Calculated properties

## C4H12F4O2S2Sn2 (P-1)
r2SCAN+D3(BJ) results
remark: doubtful: two programs disagree under rVV10
lattice constant b: 7.728 Å
measured: a = 5.672, b = 7.76, c = 7.88 Å (single crystal, 100 K, single-crystal X-ray diffraction, on the paper's own axes)